Computed values

MACE-MPA-0 (machine-learned potential) predicts that Pb2ScTaO6 (P4/mmm) has a formation energy of -2.48 eV per atom.

PBEsol predicts that Mn$_{2}$AuIn (P4/mmm, No. 123) has a volume of 16.2 Å³ per atom.

r²SCAN gives ZnLiAl (P4mm, No. 99) (on the lattice of ZnGaAl) a density of states within about 0.2 eV of the Fermi level of 0.343 states/eV per atom and a mean Fermi velocity of 9.619 10⁵ m/s.

Experiment gives unstrained BaTiO3 (Amm2) a highest zone-centre phonon of 532 cm⁻¹ (Raman scattering). revPBE predicts that orthorhombic BaTiO$_{3}$ (-2.4% biaxial strain in the (100) plane) (remark: without LO-TO splitting) has a highest zone-center phonon frequency of 541 cm⁻¹.